Computed values

Calculations on Zn2MgO3 (space group #36) (+2% biaxial strain in the (010) plane) with PBE yield a lattice parameter a of 3.365 Å, a b of 16.70 Å, a c of 5.363 Å, a crystal density of 4.474 g cm⁻³, a mean nearest-neighbour (NN) spacing of 2.005 Å and a shortest center-to-vertex distance in the O coordination polyhedron of 1.997 Å.

Calculations on WSeTe (space group #164) (P-3m1 order with 0% unlike pairs) with rev-vdW-DF2 yield a relative energy vs. the P-6m2 ordering with 0% heteroatomic pairs of 0.224 meV/atom.

With rigid-ion Morse (force field), we obtain for ordered Mg0.5Zn0.5O (space group #160) (-4.5% biaxial strain in the (0001) plane, other dimensions held) an E_strain of 52.46 meV/atom and a mean in-plane stress (negative in compression) of -17.35 GPa.

With LDA, we obtain for ordered W0.5Mo0.5O3 (space group #11) a directionally averaged hole effective mass (harmonic mean) of 1.688 mₑ.

In the lab, SnO2 (cassiterite, P42/mnm) shows a static permittivity of 13 (natural mineral, dielectric-liquid separation method). Calculations on SnO2 (space group #122) with r²SCAN+D3(BJ)-ATM yield a static relative permittivity of 5.4.

Calculations on NbHfSr2O6 (space group #123) with LAK yield an electronic density of states near the Fermi level (within about 0.2 eV) of 0.244 states/eV per atom.

Calculations on HgF2 (space group Fm-3m) (at 5 GPa) with LDA yield a calculated electronic band gap of 1.03 eV.

Calculations on PdCo5 (space group #38) with AM05 yield a calculated electronic band gap of 0.00 eV.

With PBEsol, we obtain for Pt2GeSi (space group Pmc21) a mean atomic volume of 15.6 Å³/atom.

With PBEsol, we obtain for ordered Mg0.5Zn0.5Se (space group #166) (-2% uniaxial strain along [0001]) a mean atomic volume of 19.5 Å³/atom.

With PW91, we obtain for ordered Ga0.5Al1.5O3 (space group #155) (remark: doubtful: it includes the strain energy of another functional's geometry) an energy relative to the R3 ordering of 8.767 meV/atom.

With r2SCAN, we obtain for Hf7CN6 (space group #166) (-2% biaxial strain in the (0001) plane) a mean atomic volume of 11.3 Å³/atom.

Experiment gives CsCl (Pm-3m) a volume of 35.04 Å³/atom (diffraction). Calculations on alpha-CsCl (space group #221) with PBEsol yield a mean atomic volume of 33.7 Å³/atom.

Calculations on Al3YN4 (space group #166) with MACE-MPA-0 (machine-learned potential) yield a mean atomic volume of 10.0 Å³/atom.

Calculations on AlLaSe3 (space group #119) with PET-OMat-S+D3(BJ) (machine-learned potential) yield a lowest zone-centre optic mode frequency (negative when imaginary) of 14.41 cm^-1.

Calculations on InPdPrO4 (space group #107) with PBE yield a mean atomic volume of 13.3 Å³/atom.

Calculations on MoWS2Se2 (space group #187) with LDA yield a formation energy of -0.85 eV per atom.

Calculations on MgCa3LiB3N6 (space group #166) (+1.2% biaxial strain in the (0001) plane) with PBEsol yield a static relative permittivity of 17.3.

With PW91, we obtain for ZnPbS2 (space group #187) (at 1.5 GPa) a calculated direct band gap of 0.813 eV.

Calculations on ordered Ga0.75Al0.25P (space group #38) with rSCAN yield a directionally averaged hole effective mass (harmonic mean) of 0.254 mₑ.

Calculations on MgO (space group P4/mmm) with r²SCAN+SOC yield a directionally averaged hole effective mass (harmonic mean) of 2.479 mₑ.

Calculations on LiNbO3-type SnZnO3 (space group #161) (+1% uniaxial strain along [11-20]) with PBEsol yield a mean strain normal to the load axis of -0.331 %.

Calculations on Ta2S5 (space group #139) with PET-OMAD-S (machine-learned potential) yield a lowest zone-centre optic mode frequency (negative when imaginary) of -66.62 cm^-1.

Calculations on PbTlI3 (space group #221) with PBE yield a directionally averaged hole effective mass (harmonic mean) of 0.141 mₑ.